DFT results

1. Y5Rh2Pt [Fmmm, #69], neutral point defect V(Y) (4-fold site), 32-atom cell, from the pure elements: r²SCAN formation energy 1.5 eV
2. HfTi3Ni4Si4 [P-43m, #215], neutral point defect V(Ti), 24-atom cell: r²SCAN mean outward shift of the defect site's first shell of neighbours -0.064 Å, largest shift of a host atom 0.065 Å
3. MgYPd4Sn2 [R-3m, #166]: SG4 density of states within about 0.2 eV of the Fermi level 0.418 states/eV per atom
4. Co2Ni, (001) film, about 10 Å thick ({100} on the underlying cubic axes), with Ru for the outermost Co: HSEsol (remark: doubtful) work function 4.7 eV
5. LaAuGe, (11-20) slab, about 9 Å thick (on the ordered crystal's own axes), with Cd for the outermost Au: GGA-PBEsol work function 4.0 eV
6. ZrTa2C3 [I4/mmm, #139]: DFT-LDA density of states within about 0.2 eV of the Fermi level 0.307 states/eV per atom
7. vanadium(IV) oxide(R), point defect Ru(V), 12.5% Ru: HSE (remark: doubtful) net spin moment of the cell 5 μB, largest spin moment on one atom 1.450 μB
8. Sr2YRh4Sb3 [P-4m2, #115], neutral point defect V(Sr), 30-atom cell, from the pure elements: HSE (remark: doubtful: it includes the strain energy of another functional's geometry) formation energy 3.1 eV
9. Ga3BN4 [P-43m]: HSE density 5.871 g/cm³, mean distance to the nearest neighbour 1.748 Å, lattice constant a 4.274 Å, mean distance from Ga to its 4 nearest neighbours 1.932 Å, mean distance from B to its 4 nearest neighbours 1.638 Å
10. BaSrBiCl [Cm, #8]: DFT-LDA mean electron effective mass 0.16 electron masses
11. scheelite strontium tungsten oxide [I4_1/a, #88], point defect Lu(Sr), 25% Lu: HSE (remark: doubtful: differences from other cells or methods may come from unequal k-meshes, smearings or other settings) largest spin moment on one atom 0.408 μB
12. Ru3CuAl2 [P-3m1, #164], (11-20)-oriented surface, 6.3 Å film: HSE (remark: doubtful: it includes the strain energy of another functional's geometry) surface energy 2.3 J/m²
13. Rh2Co3Ni [P3m1, #156], (11-20)-oriented surface, 7.7 Å film: HSE density of states within about 0.2 eV of the Fermi level 0.330 states/eV per atom, spin polarisation near the Fermi level -16.33 %, largest spin moment on one atom 2.234 μB
14. MnPdO4 [C2/m, #12], nanosheet, 2 layers: HSE (remark: not the ground state) electron affinity 6.2 eV
15. Ir4AlIn2Sn3 [P2/m, #10]: GGA-PBEsol density of states within about 0.4 eV of the Fermi level 0.360 states/eV per atom, energy of mixing from Ir4In3Sn3 and Ir4Al3Sn3 in the P2/m structure -20.15 meV/atom
16. SnGe2Si7 [Imm2], Co substituting for Si (site 4 of 7), 1 in 35: r2SCAN+rVV10 substitution energy 1.7 eV
17. AgIn2Ga9 [P4/mmm, #123]: r2SCAN+D3(BJ)-ATM density of states within about 0.4 eV of the Fermi level 0.349 states/eV per atom
18. LaCo2Ga5 [Immm], (100) surface, 9.9 Å film: MS-B86bl (remark: doubtful: it includes the strain energy of another functional's geometry) surface energy 1.4 J/m²
19. SrAlSiH, (11-20) slab, about 8 Å thick: r²SCAN calculated band gap 0.7 eV
20. RbAg3Se2 [C2/m], neutral Se interstitial, 36-atom cell, from the pure elements: PET-OMAD-S+D3(BJ) (machine-learned potential) (remark: doubtful) formation energy 1.4 eV
21. Ti4H3F5 [P-43m, #215]: GGA-PBEsol density of states within about 0.4 eV of the Fermi level 0.675 states/eV per atom
22. ZrRh8Sb2 [Immm, #71], (001)-oriented surface, 18.2 Å film: HSE density of states within about 0.2 eV of the Fermi level 0.638 states/eV per atom
23. Ga8As7Sb [P3m1], neutral As vacancy (site 5 of 7), 48-atom cell, from the pure elements: r²SCAN (remark: doubtful) formation energy 3.5 eV
24. K2PbSnGeSe4 [Cm, #8]: GGA-PBEsol volume 29 Å³ per atom
25. In4Al2P5As [Cm, #8], neutral point defect V(In) (site 2 of 4), 48-atom cell: WC (remark: doubtful: the moment doesn't fit the electron count, so bands are partly filled on this k-mesh) calculated widest gap near the Fermi level 0.727 eV, calculated gap between filled and empty levels 0.000 eV
26. Ti2VB2 [P4/mbm, #127], neutral point defect He(i), 30-atom cell: r²SCAN largest shift of a host atom 0.127 Å
27. CdZn3Te4 [Pmm2]: HSE lattice constant a 4.406 Å, lattice constant b 8.841 Å, lattice constant c 6.257 Å, density 5.579 g/cm³, mean distance to the nearest neighbour 2.683 Å, mean distance from Zn to its 4 nearest neighbours 2.670 Å
28. dicobalt carbide [Pnnm, #58]: GGA-PBEsol lattice constant a 4.313 Å, lattice constant b 4.329 Å, lattice constant c 2.851 Å, density 8.101 g/cm³, mean distance to the nearest neighbour 1.884 Å, shortest distance between two atoms 1.884 Å [lab value: a = 4.465 Å (powder, on the paper's own axes), density 7.67 g/cm³ (X-ray density)]
29. MgWRh6 [P4/mmm, #123]: SOGGA density of states within about 0.4 eV of the Fermi level 0.870 states/eV per atom
30. Pt4GeSi [P4/mmm, #123], neutral point defect V(Si), 24-atom cell: r²SCAN mean outward shift of the defect site's first shell of neighbours -0.045 Å, largest shift of a host atom 0.045 Å
31. Sc4BiSe3 [Pmmm], neutral Sc-on-Bi antisite, 32-atom cell, from the pure elements: PET-OMAD-S (machine-learned potential) formation energy 3.0 eV
32. DyNi2Si2 [I4/mmm, #139]: HISS density of states within about 0.2 eV of the Fermi level 0.397 states/eV per atom, spin polarisation near the Fermi level -7.84 %, largest spin moment on one atom 5.057 μB